First-principles data

r2SCAN meta-GGA run on ordered In0.8Al0.2P0.8As0.2 (space group Imm2), -1.5% (010) biaxial strain finished: cell volume per atom = 24.6 Å^3/atom
DFT-LDA run on ScLa3O (space group Pm-3m) finished: cell volume per atom = 24.7 Å^3/atom
DFT (PBEsol) run on MAX-phase GaNb2C finished: cell volume per atom = 14.2 Å^3/atom
DFT-LDA run on TaAu3Te4 (space group P-43m) finished: cell volume per atom = 28.7 Å^3/atom
BEEF-vdW run on PbIr (space group Cmcm) finished: cell volume per atom = 22.2 Å^3/atom; vs measured: PbIr (P63/mmc): volume = 19.21 Å³/atom (diffraction)
HSE06 hybrid DFT run on InGa3PSb3 (space group P3m1), -3% uniaxial strain along [1-100] finished: cell volume per atom = 27.7 Å^3/atom
PET-OMAD-S (machine-learned potential) run on scheelite-type VScO4 finished: cell volume per atom = 10.3 Å^3/atom; vs measured: VScO4 (I41/amd): volume = 11.79 Å³/atom (296 K, diffraction)
r2SCAN meta-GGA run on VTaCN (space group P-3m1) finished: cell volume per atom = 10.2 Å^3/atom
DFT (PBEsol) run on La4AlGa3 (space group Cm) finished: cell volume per atom = 26.9 Å^3/atom
r2SCAN+SOC run on Pt2CuAl (space group P4/mmm) finished: cell volume per atom = 13.7 Å^3/atom
HSE06 hybrid DFT run on HfY2N3 (space group I4/mmm) finished: cell volume per atom = 13.4 Å^3/atom
DFT (PBEsol) run on Cu3LiNi8 (space group P-3m1) finished: cell volume per atom = 10.6 Å^3/atom
r2SCAN meta-GGA run on Sc4NbV3Si4 (space group I-42m) finished: cell volume per atom = 17.1 Å^3/atom
SevenNet-l3i5 (machine-learned potential) run on SnCeMg (space group I4/mmm) finished: cell volume per atom = 27.2 Å^3/atom
N12 run on weberite-type La3TaO7 (space group Cmcm), -0.5% uniaxial strain along [100] finished: cell volume per atom = 14.6 Å^3/atom
DFT (PBEsol) run on In4NP2As (space group R3m), pressure: 6 GPa finished: cell volume per atom = 21.8 Å^3/atom